{"compound": "zinc-blende stannous sulfide", "method": "r²SCAN+rVV10", "density [g/cm³]": 3.741, "mean distance to the nearest neighbour [Å]": 2.791, "lattice constant a [Å]": 6.445, "shortest distance from Sn to another atom [Å]": 2.791, "experiment": "SnS (herzenbergite, Pnma): density 5.22 g/cm³"}
{"compound": "TiZrSe4", "space_group": "P-4m2, No. 115", "method": "GGA-PBE", "density [g/cm³]": 5.488, "mean distance to the nearest neighbour [Å]": 2.640, "lattice constant a [Å]": 4.560, "lattice constant c [Å]": 6.620, "mean distance from the Se site to its 2 nearest neighbours [Å]": 2.640}
{"compound": "fluorite-type silicon(IV) oxide", "space_group": "Fm-3m, No. 225", "method": "GGA-PBE", "density [g/cm³]": 4.116, "mean distance to the nearest neighbour [Å]": 1.989, "lattice constant a [Å]": 4.594, "shortest distance from Si to another atom [Å]": 1.989, "experiment": "SiO2 (phase not stated): density 2.65 g/cm³ (crystalline)"}
{"compound": "lanthanum nickel borocarbide", "space_group": "I4/mmm, No. 139", "method": "GGA-PBE", "density [g/cm³]": 6.819, "mean distance to the nearest neighbour [Å]": 1.903, "lattice constant a [Å]": 3.794, "lattice constant c [Å]": 9.807, "mean distance from the La site to its 4 nearest neighbours [Å]": 2.683, "experiment": "a = 3.801 Å (298 K)"}
{"compound": "nickel monosilicide", "space_group": "Pmmn, No. 59", "method": "GGA-PBE", "density [g/cm³]": 6.162, "mean distance to the nearest neighbour [Å]": 2.356, "lattice constant a [Å]": 3.006, "lattice constant b [Å]": 3.296, "lattice constant c [Å]": 4.719, "shortest distance from Ni to another atom [Å]": 2.356, "experiment": "a = 3.027 Å (powder XRD, on the paper's own axes); NiSi (orthorhombic, Pnma): density 5.92 g/cm³ (theoretical density)"}
{"compound": "AlB7Sb8", "space_group": "P-6m2, No. 187", "method": "PBE+D3(BJ)", "density [g/cm³]": 5.497, "mean distance to the nearest neighbour [Å]": 2.302, "lattice constant a [Å]": 3.862, "lattice constant c [Å]": 25.18, "mean distance from the Sb site to its 3 nearest neighbours [Å]": 2.304}
{"compound": "VTiMoNbO8", "space_group": "Cm, No. 8", "method": "DFT-LDA", "density [g/cm³]": 4.853, "mean distance to the nearest neighbour [Å]": 1.867, "lattice constant a [Å]": 12.24, "lattice constant b [Å]": 3.850, "lattice constant c [Å]": 6.388, "β of the conventional cell [°]": 109.2}
{"compound": "Zr3SiO8", "space_group": "P-43m, No. 215", "system": "+3.6% uniaxial deformation along [110]", "method": "r²SCAN", "density [g/cm³]": 5.526, "mean distance to the nearest neighbour [Å]": 1.902, "shortest distance from Zr to its first shell of neighbours [Å]": 2.057, "longest distance from Zr to its first shell of neighbours [Å]": 2.105, "mean transverse strain [%]": -1.093}
{"compound": "NbSnBaKO6", "space_group": "F-43m, No. 216", "method": "GGA-PBEsol", "density [g/cm³]": 6.015, "mean distance to the nearest neighbour [Å]": 2.170, "lattice constant a [Å]": 8.115, "mean distance from the Sn site to its 6 nearest neighbours [Å]": 2.073}
{"compound": "TaCu2", "space_group": "Fd-3m", "method": "GGA-PBE", "density [g/cm³]": 12.27, "mean distance to the nearest neighbour [Å]": 2.593, "lattice constant a [Å]": 6.934, "mean distance from the Cu site to its 6 nearest neighbours [Å]": 2.452}
{"compound": "MoPbSr2O6", "space_group": "Fm-3m, No. 225", "method": "GGA-PBEsol", "density [g/cm³]": 6.152, "mean distance to the nearest neighbour [Å]": 2.174, "lattice constant a [Å]": 8.528, "mean distance from the Pb site to its 6 nearest neighbours [Å]": 2.360}
{"compound": "Ga2BiN3", "space_group": "P3m1, No. 156", "method": "GGA-PBE", "density [g/cm³]": 7.446, "mean distance to the nearest neighbour [Å]": 2.041, "lattice constant a [Å]": 3.328, "lattice constant c [Å]": 9.079, "mean distance from the Bi site to its 4 nearest neighbours [Å]": 2.393}
{"compound": "SrAl2HfO6", "space_group": "R32", "method": "GGA-PBEsol", "density [g/cm³]": 6.850, "mean distance to the nearest neighbour [Å]": 1.950, "lattice constant a [Å]": 5.242, "lattice constant c [Å]": 12.71, "mean distance from the Hf site to its 3 nearest neighbours [Å]": 2.039}
{"compound": "Al2PAs", "space_group": "P-4m2, No. 115", "method": "GGA-PBE", "density [g/cm³]": 2.996, "mean distance to the nearest neighbour [Å]": 2.418, "lattice constant a [Å]": 3.971, "lattice constant c [Å]": 5.618, "mean distance from the Al site to its 4 nearest neighbours [Å]": 2.433}
{"compound": "SnZnS2", "space_group": "P-6m2", "method": "rev-vdW-DF2", "density [g/cm³]": 3.692, "mean distance to the nearest neighbour [Å]": 2.428, "lattice constant a [Å]": 3.840, "lattice constant c [Å]": 17.49, "mean distance from the S site to its 3 nearest neighbours [Å]": 2.428}
{"compound": "plumbic bromide", "space_group": "P-43m, No. 215", "method": "r²SCAN+D3(BJ)", "density [g/cm³]": 4.842, "mean distance to the nearest neighbour [Å]": 2.557, "lattice constant a [Å]": 5.653, "mean distance from the Pb site to its 4 nearest neighbours [Å]": 2.557}
{"compound": "Ga2InAl5N2As6", "space_group": "Pm, No. 6", "method": "GGA-PBEsol", "density [g/cm³]": 4.599, "mean distance to the nearest neighbour [Å]": 2.208, "lattice constant a [Å]": 5.326, "lattice constant b [Å]": 3.787, "lattice constant c [Å]": 15.52, "β of the conventional cell [°]": 90.65}
{"compound": "vacancy-ordered double perovskite cesium hexachlorostannate(IV)", "method": "GGA-PBE", "density [g/cm³]": 3.184, "mean distance to the nearest neighbour [Å]": 2.775, "lattice constant a [Å]": 10.76, "mean distance from the Cs site to its 12 nearest neighbours [Å]": 3.810, "experiment": "a = 10.392 Å (synchrotron powder X-ray diffraction)"}
{"compound": "InScPI", "space_group": "P-6m2", "method": "rev-vdW-DF2", "density [g/cm³]": 4.267, "mean distance to the nearest neighbour [Å]": 2.683, "lattice constant a [Å]": 3.927, "lattice constant c [Å]": 18.51, "mean distance from the P site to its 4 nearest neighbours [Å]": 2.464}
{"compound": "cubic K2SnBr6", "space_group": "Fm-3m", "system": "-1.5% biaxial strain in the (110) plane", "method": "GGA-PBE", "density [g/cm³]": 3.574, "mean distance to the nearest neighbour [Å]": 2.895, "shortest distance from Sn to its first shell of neighbours [Å]": 2.638, "longest distance from Sn to its first shell of neighbours [Å]": 2.644, "strain normal to the (110) plane [%]": 1.325, "experiment": "unstrained K2SnBr6 (phase not stated): density 3.783 g/cm³"}
{"compound": "Zr2NbSiO8", "space_group": "P-4m2, No. 115", "method": "GGA-PBE", "density [g/cm³]": 5.463, "mean distance to the nearest neighbour [Å]": 1.981, "lattice constant a [Å]": 3.510, "lattice constant c [Å]": 10.64, "mean distance from the Si site to its 4 nearest neighbours [Å]": 1.927}
{"compound": "B1 zinc(II) sulfide", "method": "r²SCAN", "density [g/cm³]": 4.986, "mean distance to the nearest neighbour [Å]": 2.532, "lattice constant a [Å]": 5.063, "mean distance from the S site to its 6 nearest neighbours [Å]": 2.532, "experiment": "ZnS (phase not stated): density 4.09 g/cm³ (298 K, CVD)"}
{"compound": "Ga2Ni2Ce", "space_group": "I4/mmm, No. 139", "method": "GGA-PBEsol", "density [g/cm³]": 8.077, "mean distance to the nearest neighbour [Å]": 2.513, "lattice constant a [Å]": 4.133, "lattice constant c [Å]": 9.556, "mean distance from the Ga site to its 5 nearest neighbours [Å]": 2.388}
{"compound": "YAl2", "space_group": "Fd-3m", "method": "GGA-PBE", "density [g/cm³]": 3.888, "mean distance to the nearest neighbour [Å]": 2.944, "lattice constant a [Å]": 7.874, "mean distance from the Y site to its 16 nearest neighbours [Å]": 3.301, "experiment": "density 3.933 g/cm³ (X-ray density), a = 7.86 Å (MgCu2 type (C15))"}
{"compound": "GaCuAuLi", "space_group": "F-43m, No. 216", "method": "GGA-PBEsol", "density [g/cm³]": 10.16, "mean distance to the nearest neighbour [Å]": 2.616, "lattice constant a [Å]": 6.040, "mean distance from the Ga site to its 8 nearest neighbours [Å]": 2.616}
{"compound": "Mo2Ta", "space_group": "I4/mmm, No. 139", "method": "GGA-PBEsol", "density [g/cm³]": 12.89, "mean distance to the nearest neighbour [Å]": 2.729, "lattice constant a [Å]": 3.170, "lattice constant c [Å]": 9.558, "mean distance from the Ta site to its 8 nearest neighbours [Å]": 2.771}
{"compound": "Cs3LiBrICl2", "space_group": "P4/mmm, No. 123", "method": "GGA-PBEsol", "density [g/cm³]": 3.328, "mean distance to the nearest neighbour [Å]": 3.354, "lattice constant a [Å]": 7.129, "lattice constant c [Å]": 6.708, "mean distance from the Li site to its 6 nearest neighbours [Å]": 3.494}
{"compound": "ZrTiGe2S8", "space_group": "Immm", "method": "GGA-PBE", "density [g/cm³]": 3.583, "mean distance to the nearest neighbour [Å]": 2.393, "lattice constant a [Å]": 7.123, "lattice constant b [Å]": 8.301, "lattice constant c [Å]": 8.476, "mean distance from the S site to its 3 nearest neighbours [Å]": 2.465}
{"compound": "GaScAu2S4", "space_group": "P-3m1, No. 164", "method": "GGA-PBE", "density [g/cm³]": 6.005, "mean distance to the nearest neighbour [Å]": 2.357, "lattice constant a [Å]": 3.740, "lattice constant c [Å]": 14.53, "mean distance from the S site to its 4 nearest neighbours [Å]": 2.479}
{"compound": "HgBa", "space_group": "Pm-3m, No. 221", "method": "GGA-PBE", "density [g/cm³]": 7.468, "mean distance to the nearest neighbour [Å]": 3.654, "lattice constant a [Å]": 4.220, "mean distance from the Ba site to its 8 nearest neighbours [Å]": 3.654, "experiment": "a = 4.133 Å (CsCl type)"}
{"compound": "MgSnO3", "space_group": "R-3", "system": "R-3 order with 62% unlike pairs", "method": "GGA-PBEsol", "density [g/cm³]": 5.471, "mean distance to the nearest neighbour [Å]": 2.003, "lattice constant a [Å]": 5.318, "lattice constant c [Å]": 28.41}
{"compound": "δ-tungsten mononitride", "space_group": "P-6m2, No. 187", "method": "r²SCAN", "density [g/cm³]": 16.03, "mean distance to the nearest neighbour [Å]": 2.196, "lattice constant a [Å]": 2.857, "lattice constant c [Å]": 2.900, "shortest distance from W to another atom [Å]": 2.196, "experiment": "density 15940 kg/m³ (hexagonal), a = 2.89, c = 2.83 Å (diffraction)"}